Sr3BrCl5 (11-1) surface (space group C2/m); r²SCAN+rVV10; surface energy 0.4 J/m2
half-Heusler MgNiSb (space group F-43m); HSE06; calculated band gap 0.0 eV
B4C (space group Cm); r2SCAN; volume per atom 7 A^3/atom
cubic GaP; r2SCAN; K0 88 GPa [observed: bulk modulus = 88.7 GPa]
ZrSiSb (space group I4/mmm); r2SCAN; modulus of rigidity 78 GPa; Young's modulus 189 GPa
YSi3 (space group Cmcm), (010) surface; r²SCAN+rVV10; surface energy 1.1 J/m2
Ba-Pt-Ag-Cd compound Ba2Pt3Ag6Cd8 (space group R-3m); r²SCAN-L; volume per atom 22 A^3/atom
ordered Mg0.9375Zn0.0625S (space group P-42m); r2SCAN; net spin moment 0.0 μ_B/atom
Y2RbAsTe2 (space group P63/mmc); r²SCAN+rVV10; net spin moment 0.0 μ_B/atom
titanium iron germanide (TiFeGe2) (space group Pbam); r2SCAN; K0 134 GPa
rubidium titanium fluoride (Rb2TiF6) (space group P-3m1), (10-12) face; r²SCAN+U+rVV10; surface energy 0.3 J/m2
Rb3BO3 (space group R-3c); r2SCAN; K0 34 GPa
Ge9Se2 (space group P-3m1); HSE06; calculated band gap 0.6 eV
strontium zirconium nitride (SrZr2N3) (space group P-3m1), (01-12) face; r2SCAN; surface energy 1.1 J/m2
Sn3GaMnAg7Te4Se8 (space group P1); r²SCAN+rVV10; volume per atom 28 A^3/atom
SiN (space group Pnnm); r2SCAN; ε∞ (r2SCAN) 4.83
In23AgSb8S48 (space group Pm); HSEsol; calculated Eg^SOC 1.85 eV; mass per unit volume 4.64 g/cm3; formation energy with respect to competing phases 57 meV/atom
lutetium molybdenum oxide (Lu2Mo3O12) (space group P-421m), (001) face; r2SCAN; surface energy 0.6 J/m2
Fe2GeB2 (010) surface (space group Cmmm); r2SCAN; work function 4.9 eV
MgBe2Te2Se (space group P3m1); r²SCAN+rVV10; mass per unit volume 4.41 g/cm3; formation energy with respect to competing phases 34 meV/atom; E_coh 3.66 eV per atom
B2TeF6 (space group C2), interstitial H; a hydrogen-like model (on r²SCAN+rVV10's band mass) (remark: a hydrogen-like estimate); defect acceptor ionization energy EA − EV calculated with HSE06 0.08 eV; HSE06 ionization energy of the deepest defect level, measured from the nearer band edge 0.08 eV
hafnium platinum germanide (HfPtGe) (space group P63mc); r²SCANh; ΔEf -1.1 eV per atom
BaLiBO3 (space group P213); r2SCAN; mass per unit volume 4.24 g/cm3; formation energy with respect to competing phases 66 meV/atom; E_coh 5.82 eV per atom
AlCr2C MAX phase (space group P63/mmc); r2SCAN; largest atomic magnetic moment 1.32 Bohr magnetons; net magnetization 0.00 T; absolute spin polarisation at the Fermi level 0.00 %; lowest energy among non-FM spin configurations, referenced to FM -75 meV per magnetic atom
NbMo2Te5I (space group Pmmn), (010) surface; r2SCAN; VBM depth below vacuum 4.8 eV
alpha-CrSr2O4, element: O; r²SCAN+U; surface oxygen vacancy formation energy 2.58 eV
tantalum vanadium oxide (TaVO5) (space group Pnma); r²SCAN+U+rVV10; volume per atom 16 A^3/atom [observed: volume = 16.19 Å³/atom (diffraction)]
Ta4Se2S5 (space group R3); r²SCAN+rVV10 (remark: with most of the surface rearranged); weighted surface energy of the Wulff shape 0.99 J/m2; proportion of the equilibrium particle surface occupied by the dominant facet type 30 %; degree of flatness of the equilibrium particle shape 1.78; crystal elongation from the Wulff construction 1; sphericity of the equilibrium crystal shape 0.90; formation energy E_f of 5 nm NPs -1.023 eV per atom
Sr7PbCu24O32 (space group Pmmm); r²SCAN+U; largest atomic magnetic moment 0.63 Bohr magnetons; net magnetization 0.00 T
Ca4Be3SeO4F12 (space group P1); a hybrid's calculation of manganese's light (HSE06 ΔSCF on r²SCAN+U's structure, scaled to measurement); Mn²⁺ photoluminescence (PL) energy 2.38 eV
scandium hafnium titanium nitride (ScHf8TiN12) (space group P-1); r2SCAN; largest atomic magnetic moment 0.49 Bohr magnetons; net magnetization 0.00 T; absolute spin polarisation at the Fermi level 0.00 %; lowest energy among non-FM spin configurations, referenced to FM -18 meV per magnetic atom
smithsonite (ZnCO3); HSE06; n-type Fermi surface complexity factor Nv*K* from HSE06 2.1; me* (HSE06, lightest direction) 0.57 mₑ; HSE06 electron effective mass along the heaviest direction 1.21 mₑ; minimum vertical separation between the two lowest conduction bands near the CBM (HSE06) 0.13 eV; assured HSE06 conduction-band complexity factor 2.1; assured HSE06 electron DOS effective mass 1.15 mₑ